DFT results

ordered SrMn2Si1.5Ge0.5 (space group Amm2) by optB86b-vdW → net spin moment 0.76 μ_B/atom
MgRh4CoGa2 (space group P4/mmm), strained +1.2% in shear between [001] and [110] by r²SCAN → net spin moment 0.42 μ_B/atom
MnAu4Mg3 (space group I4/mmm), (001) plane strained biaxially by +2.25% by r²SCAN → net spin moment 0.55 μ_B/atom
L12 Fe3Pt (space group Pm-3m) by LDA → net spin moment 2.02 μ_B/atom [experimental value: saturation moment per atom = 2.15 μB]